DFT results

DFT (PBEsol) gives CaYAsS in R3m, no. 160 a computed energy band gap of 0.15 eV. HSE06+D3 gives In4Se3S in Pm a computed energy band gap of 1.35 eV. r2SCAN meta-GGA gives TiRuFeAl in F4̄3m, no. 216 a computed energy band gap of 0.00 eV. HSE06 hybrid DFT gives a thin film exposing the (010) face of IrRh₂In₃ (around 13 Å thick, {110} surface in the parent cubic setting) a computed energy band gap of 0.00 eV. HSE06 hybrid DFT predicts that Mg₃Y₃CuZn₂ in P6̄2m, no. 189 has a computed energy band gap of 0.00 eV. r2SCAN+rVV10 predicts that KBa₂BiO₅(1 0 0) in Immm, no. 71 (d_slab = 8.6 Å) has a computed energy band gap of 1.75 eV. HSE06 hybrid DFT predicts that a (001) film of Ba2CoN2 (about 13 Å thick (on the ordered crystal's own axes), with O for the outermost N) (remark: doubtful) has a computed energy band gap of 0.57 eV. DFT (PBEsol) gives Hf₅ZrFeSn₂ in Amm2, no. 38 a computed energy band gap of 0.00 eV. HISS gives a thin film exposing the (100) face of SrIr₂Si₂ (roughly 8 angstroms thick, using the ordered phase's crystallographic axes) a computed energy band gap of 0.00 eV. HSE06 hybrid DFT predicts that SrCrF₆ in R3̄m, no. 166 (remark: doubtful: the run may have ended in a false, metastable or unconverged electronic or spin state) has a computed energy band gap of 0.00 eV. HSE06 hybrid DFT gives Sr₂IrCd₂ in C2/m, no. 12 a computed energy band gap of 0.00 eV. r2SCAN meta-GGA gives TaPt2S3Se3 in Cm a computed energy band gap of 0.00 eV. HSE06 hybrid DFT predicts that BaPtAl₂(112̄0) in R3m, no. 160 (d_slab = 10.9 Å) has a computed energy band gap of 0.00 eV. HSE03 predicts that FrK2H3 in P-3m1 has a computed energy band gap of 3.11 eV. GW (G0W0 from r2SCAN) predicts that BaAg2HfSe4 in I222 has a computed energy band gap of 1.71 eV. HSE06 hybrid DFT gives the (001) surface of La2Rh2Zn in C2/c (11.5 Å film) a computed energy band gap of 0.00 eV. HISS predicts that ordered Mg₀.₅Zn₀.₅S(0 1 0) in Pnma, no. 62 (d_slab = 5.5 Å) has a computed energy band gap of 3.49 eV. r2SCAN meta-GGA predicts that SrMgAg in P4/nmm, no. 129 has a computed energy band gap of 0.00 eV. r2SCAN meta-GGA gives Pd₂NiTe₆(101̄0) in P3̄1m, no. 162 (d_slab = 17.9 Å) a computed energy band gap of 0.00 eV. r2SCAN+rVV10 gives CeTi₂O₆(112̄0) in P3̄1m, no. 162 (d_slab = 10.1 Å) a computed energy band gap of 1.93 eV. In the lab, bulk CeTi2O6 (C2/m) shows a band gap of 2.7 eV. HSE06 hybrid DFT gives BeGeN₂(1 0 0) in Pna2₁, no. 33 (d_slab = 12.9 Å) a computed energy band gap of 2.69 eV. Measurements on bulk BeGeN2 (Pmc21) find a band gap of 4.9 eV (powder, diffuse reflectance). PBEsol+DMFT gives the (110) surface of Hf2TaRu in P4/mmm (4.5 Å film) a computed energy band gap of 0.00 eV. SOGGA predicts that LaPu₂B₆C₃ in R3̄m, no. 166 (remark: not the ground state) has a computed energy band gap of 0.00 eV. HISS+SOC predicts that ordered Ga₀.₂Al₀.₈As₀.₄Sb₀.₆ in Cm, no. 8 has a computed energy band gap of 1.51 eV.